GGA-PBEsol run on ordered Mg0.75Zn0.25O (space group No. 221) finished: a-axis lattice constant = 4.229 Å
GGA-PBEsol run on InGaAl2Sb4 (space group No. 16), Cd incorporated on the In sublattice (Cd_In), 25% Cd finished: a-axis lattice constant = 3.147 Å, unit-cell parameter b = 7.747 Å, lattice parameter c = 7.807 Å, mean distance between the dopant and its 6 nearest neighbours = 3.002 Å, relative variation of the volume per atom = -0.417 %
GGA-PBEsol run on ordered Hf0.5Zr0.5C (space group No. 166), P incorporated on the C sublattice (P_C), 1 in 14 finished: a-axis lattice constant = 3.311 Å, lattice parameter c = 16.22 Å, mean distance between the dopant and its 6 nearest neighbours = 2.462 Å, relative variation of the volume per atom = 2.940 %
GGA-PBE run on SbVC2 (space group No. 160) finished: a-axis lattice constant = 3.299 Å, lattice parameter c = 23.76 Å
GGA-PBE run on SnCuO2, nanosheet finished: a-axis lattice constant = 3.840 Å, vertical height h between the lowest and highest atoms = 1.545 Å
r2SCAN+D3(BJ) run on HfNbTe4 (space group No. 10) finished: a-axis lattice constant = 6.602 Å, unit-cell parameter b = 3.806 Å, lattice parameter c = 6.761 Å, D_calc = 7.643 g cm⁻³, mean NN distance = 2.824 Å, average distance from Nb to its 6 nearest neighbors = 2.818 Å
GGA-PBEsol run on CuAlTe2 (space group P3m1), Cl substituting for Te (next to 3 Al and 1 Cu), 25% Cl finished: a-axis lattice constant = 4.248 Å, lattice parameter c = 6.382 Å, mean distance between the dopant and its 4 nearest neighbours = 2.748 Å, relative variation of the volume per atom = -7.856 %
GGA-PBEsol run on AgCuAl2 (space group No. 99), Li incorporated on the Ag sublattice (Li_Ag), 1 in 8 finished: a-axis lattice constant = 2.799 Å, lattice parameter c = 7.557 Å, mean distance between the dopant and its 12 nearest neighbours = 2.770 Å, relative variation of the volume per atom = -0.642 %
PBE+D3(BJ) run on HfVSe4 (space group No. 10) finished: a-axis lattice constant = 5.932 Å, unit-cell parameter b = 3.532 Å, lattice parameter c = 6.139 Å, D_calc = 7.040 g cm⁻³, mean NN distance = 2.549 Å, interaxial angle β in the conventional cell = 90.11 °
PBE+D3(BJ) run on ordered W0.5Mo0.5Se2 (space group No. 187), Sb incorporated on the Se sublattice (Sb_Se) (next to 3 W), 1 in 16 finished: a-axis lattice constant = 3.281 Å, lattice parameter c = 12.80 Å, mean distance between the dopant and its 3 nearest neighbours = 2.760 Å, relative variation of the volume per atom = 0.652 %
GGA-PBE run on Nb2AlC MAX phase (space group No. 194), Ga incorporated on the Al sublattice (Ga_Al), 12.5% Ga finished: a-axis lattice constant = 3.116 Å, lattice parameter c = 13.89 Å, mean distance between the dopant and its 12 nearest neighbours = 2.990 Å, relative variation of the volume per atom = -0.019 %
r²SCAN run on HfIr3 (space group No. 221) finished: a-axis lattice constant = 3.943 Å; vs observed: a = 3.926 Å (diffraction)